formula & symmetry & experimental value & functional & remark & result \\
\hline
P-3m1 Er2O2Se(0001) on P63/mmc MoSe2(0001) & - & - & r2SCAN+rVV10 & - & separation work 0.381 J/m²; minimum interfacial distance 3.09 Å; interface dipole 0.0495 eV \\
Al0.375Ga0.625Sb/AlSb on GaSb(001) & - & - & HSE06 with spin–orbit coupling & - & conduction band offset of AlSb with respect to Al$_{0.375}$Ga$_{0.625}$Sb 0.115 eV; valence band offset of Al$_{0.375}$Ga$_{0.625}$Sb with respect to AlSb 0.283 eV; computed bandgap of Al$_{0.375}$Ga$_{0.625}$Sb 1.06 eV; computed bandgap of AlSb 1.46 eV \\
ML PdSe$_2$ contacted by Ga(010) & - & - & r2SCAN+rVV10 with HSE06 band edges & the sheet didn't stay whole; this method failed a lab check: a barrier's change between two contacts, against spectra & n-type SBH 0.858 eV; p-type SBH 1.39 eV \\
orthorhombic Cr$_3$C$_2$(001) deposited on tetragonal InGaSb$_2$(100) [zincblende (110)], coincidence cell 2 & - & - & r2SCAN+rVV10 & this method failed a lab check: work of separation & separation work 2.11 J/m² \\
tetragonal ZrO$_2$(100) with a C15 MgCu$_2$(100) overlayer, coincidence cell 3 & - & - & r2SCAN+rVV10 with HSE06 band edges & this method failed a lab check: a barrier's change between two metals on one substrate & n-type SBH 1.31 eV; p-type SBH 4.39 eV \\
hexagonal TiFe$_6$Ge$_6$ & P6/mmm & ordered moment 1.68 μB (for Fe, 2 K, powder neutron diffraction) & r²SCAN & - & largest atom-resolved magnetic moment 2.51 Bohr magnetons; saturation magnetization 0.00 T; magnitude of the spin polarization at the Fermi level 0.00 %; energy of the lowest non-ferromagnetic order relative to the ferromagnetic state -31 meV per magnetic atom \\
chalcopyrite Ga$_{0.5}$Al$_{0.5}$As & - & - & HSE & - & hole Fermi surface complexity factor (HSE06) 2.0; HSE06 hole effective mass along the lightest direction 0.46 m_0; largest principal hole effective mass (HSE06) 0.46 m_0; minimum vertical separation between the two highest valence bands near the VBM (HSE06) 0.00 eV; assured N$_v$*K* for holes (HSE06) 2.0; assured hole density-of-states effective mass (HSE06) 0.73 m_0 \\
fcc Pt(111) deposited on orthorhombic Cu$_2$GeTe$_3$(121), coincidence cell 2 & - & - & r2SCAN+rVV10 & - & separation work 2.06 J/m²; minimum interfacial distance 2.41 Å; work function difference (Pt minus Cu$_2$GeTe$_3$) 1.51 eV \\